Calculations on hexagonal-diamond Ge (P63/mmc, hexagonal) with DFT-PBEsol yield a softest optical mode frequency at q = 0 (negative if unstable) of 49.57 cm-1. With vdW-DF-C09, we obtain for ordered TiSi0.875Ge0.125 (P2/m, monoclinic) (remark: doubtful: it includes the strain energy of another functional's geometry) a ΔHf of -0.60 eV/atom. With vdW-DF2, we obtain for Mg2Cd (Fm-3m, cubic) an atomic volume of 27.5 Å^3/atom. Calculations on Ta3VW2N6 (Pmm2, orthorhombic) (+3% biaxial strain in the (001) plane, other dimensions held) with PET-OMAD-S (machine-learned potential) yield an energy difference ΔE with respect to the unstrained lattice of 44.75 meV/atom and an average in-plane normal stress (+ tensile, − compressive) of 22.37 GPa. With DFT-PBEsol, we obtain for B20 RuGe (P213) an atomic volume of 14.1 Å^3/atom. With DFT-PBE, we obtain for RbYCr2O6 (P4/mmm, tetragonal) a magnetization M of 0.40 μB per atom. Calculations on YSc2N3 (I4/mmm, tetragonal) (+0.8% biaxial strain in the (001) plane) with LAK yield an energy difference ΔE with respect to the unstrained lattice of 1.810 meV/atom and an average in-plane normal stress (+ tensile, − compressive) of 3.040 GPa. With DFT-PBE, we obtain for Sr2HfSnO6 (I4/m, tetragonal) (-3% biaxial strain in the (001) plane) a calculated minimum direct band gap of 4.709 eV. Calculations on CsCl-type AuLi with DFT (LDA) yield a calculated bandgap of 0.00 eV. With DFT-PBEsol, we obtain for normal spinel MgGa2O4 (at 1.5 GPa) a length of lattice vector a of 8.342 Å, a D_calc of 5.212 g/cm³, a mean distance to the closest neighbouring atom of 1.975 Å, a d_min(Mg–first shell) of 1.965 Å, a longest Mg–neighbour distance in the first coordination sphere of 1.965 Å and a ΔV/V of -0.824 %. Experimentally, MgGa2O4 (spinel, Fd-3m) at ambient pressure has a = 8.28 Å (polycrystal) and a density of 5.298 g/cm³ (X-ray density). Calculations on ordered W0.375Mo0.625N (Pmm2, orthorhombic) (Pmm2 order with 56% unlike pairs) with r²SCAN+SOC (remark: doubtful: it includes the strain energy of another functional's geometry) yield a ΔHf of -0.40 eV/atom. With DFT-r2SCAN, we obtain for ordered CuSe0.5Te0.5 (P-6m2, hexagonal) a ΔHf of -0.03 eV/atom. Calculations on ordered Ge0.75Si0.25 (R3m, rhombohedral) (-3% biaxial strain in the (10-10) plane) with DFT-r2SCAN yield a softest optical mode frequency at q = 0 (negative if unstable) of 63.42 cm-1. With PBE+D3, we obtain for ordered Zn0.25Cd0.75Te (P-43m, cubic) an atomic volume of 33.2 Å^3/atom. With PBE+D3(BJ), we obtain for rock-salt KBr (Fm-3m) (at 2 GPa) a harmonic mean of the directional hole effective masses of 1.154 m0. Calculations on Fe6PtNi (P4/mmm) with DFT-PBEsol yield an atomic volume of 11.8 Å^3/atom. Calculations on MnCoFe6 (R-3m, rhombohedral) with MACE-MPA-0 (machine-learned potential) yield an elastic constant C44 of 80.87 GPa. Calculations on Ti3InN4 (Pm-3m, cubic) with DFT-PBE (remark: doubtful: it includes the strain energy of another functional's geometry) yield a ΔHf of -1.18 eV/atom. Calculations on Mg2Si (Fm-3m, cubic) with TPSS (remark: without LO-TO splitting) yield a highest-frequency Γ mode without LO–TO splitting of 275 cm-1. In the lab, it shows a highest zone-centre phonon of 267 cm⁻¹ (at 300 K). Calculations on ordered TaGa0.5Al0.5 (Pmmm, orthorhombic) (-0.75% biaxial strain in the (001) plane) with DFT (LDA) yield an electronic density of states near the Fermi level (within about 0.2 eV) of 0.394 states/eV per atom and a ⟨vF⟩ of 5.693 10⁵ m/s. Calculations on Zr3Mo2CrN6 (P3m1, trigonal) with DFT-HSE06 (remark: not the ground state) yield a maximum site-projected spin moment of 2.325 Bohr magnetons. Calculations on Rb6MnO4 (P63mc) with DFT-r2SCAN (remark: not the ground state; doubtful: it includes the strain energy of another functional's geometry) yield a ΔHf of -1.28 eV/atom. With DFT (LDA), we obtain for CdCl2-type NiCl2 (R-3m, rhombohedral) (at 3 GPa) a maximum site-projected spin moment of 1.341 Bohr magnetons. As measured, NiCl2 (R-3m) at ambient pressure has an ordered moment of 2.11 μB (for Ni). Calculations on Mn2FeTe3 (R-3c, rhombohedral) with DFT-PBE yield an electronic density of states near the Fermi level (within about 0.4 eV) of 1.014 states/eV per atom, a spin polarisation in the vicinity of the Fermi level of -39.32 % and a maximum site-projected spin moment of 3.319 Bohr magnetons. With MACE-MPA-0 (machine-learned potential), we obtain for ScCoPd (Imma, orthorhombic) a ΔHf of -0.48 eV/atom. Calculations on ordered PtGe0.5Si0.5 (Pmc21, orthorhombic) (+2% biaxial strain in the (001) plane) with DFT-PBE yield an electronic density of states near the Fermi level (within about 0.2 eV) of 0.260 states/eV per atom. Calculations on Mn4HgPb (P-6m2) (-1.2% biaxial strain in the (10-10) plane) with WC yield a magnetization M of 0.04 μB per atom. Calculations on B2 MnPd (Pm-3m, cubic) with DFT-PBE yield a magnetization M of 0.00 μB per atom. Calculations on TiRuO3 (R3c, rhombohedral) (at 7.5 GPa) with DFT-r2SCAN yield a ΔV/V of -2.958 %. With DFT-PBEsol, we obtain for Rb2AgPO4 (P21/m, monoclinic) (at 6 GPa) a longest P–neighbour distance in the first coordination sphere of 1.561 Å and a ΔV/V of -9.545 %. With DFT-PBEsol, we obtain for Sn2N2S (P63/mmc, hexagonal) a D_calc of 6.632 g/cm³, a mean distance to the closest neighbouring atom of 2.267 Å, a length of lattice vector a of 3.558 Å, a c lattice constant of 13.59 Å and an average distance from the Sn site to its 4 nearest neighbors of 2.182 Å. With DFT (LDA), we obtain for zinc-blende CdS an atomic volume of 24.1 Å^3/atom. When CdS (F-43m) is measured, the volume is 24.81 Å³/atom (diffraction).